[DFT-PBEsol] ThFe₂H₂ (P6/mmm): K_0 = 144 GPa
[MACE-MPA-0+D3(BJ) (machine-learned potential)] LiInSn₂O₆ (Pmm2): mean atomic volume = 13.9 A^3/atom
[RPBE] GaSb (I-4m2), -0.75% uniaxial strain along [110]: lowest zone-centre optic mode frequency (negative when imaginary) = 43.52 1/cm
[DFT-PBEsol] Cr2Ga (I4/mmm), on the lattice of Cr2Al: lowest zone-centre optic mode frequency (negative when imaginary) = 208.9 1/cm
[SevenNet-l3i5 (machine-learned potential)] HfZr2GeO8 (Amm2): formation enthalpy = -2.82 eV/atom
[DFT-r2SCAN] CoB (Pnma): lattice parameter a = 5.116 Å, unit-cell edge length b = 3.044 Å, lattice parameter c = 3.886 Å, calculated density = 7.654 g/cc, average nearest-neighbor distance ⟨d_NN⟩ = 1.951 Å, smallest first-neighbour distance of boron = 1.837 Å; vs measured: a = 5.25, b = 3.042, c = 3.956 Å (powder X-ray diffraction, on the paper's own axes), density = 7.25 g/cm³ (orthorhombic)
[DFT-PBEsol] Al8C3Si3 (Cm), +2% biaxial strain in the (001) plane: distance from Si to its farthest first-shell neighbor = 2.810 Å, strain perpendicular to the (001) plane = -2.269 %
[DFT-r2SCAN] Ba₂SnZrO₆ (P4/mmm): directionally averaged hole effective mass (harmonic mean) = 1.396 mₑ, Voigt–Reuss–Hill shear modulus = 100.9 GPa, VRH-averaged elastic modulus E = 250.4 GPa, elastic stiffness c11 = 303.0 GPa, elastic stiffness c12 = 87.18 GPa
[AM05] ZnTe (F4̄3m), -0.75% biaxial strain in the (001) plane: calculated E_g = 1.06 eV; vs measured: unstrained ZnTe (sphalerite, F-43m): band gap = 2.2 eV
[SevenNet-0 (machine-learned potential)] HfGe4SiN8 (R3m), -1.6% biaxial strain in the (10-10) plane: ΔE vs. the undeformed cell = 5.986 meV/atom, mean in-plane normal stress in the tension-positive convention = -5.737 GPa
[DFT-PBEsol] TaNi₂ (I4/mmm), at 10 GPa: N(E) within ~0.2 eV of E_F = 0.438 states/eV per atom, average Fermi velocity = 4.212 10⁵ m/s
[DFT-PBE] CuZn₄O₅ (Imm2) (remark: doubtful: the run may have ended in a false, metastable or unconverged electronic or spin state): net magnetic moment μ = 0.00 μB/atom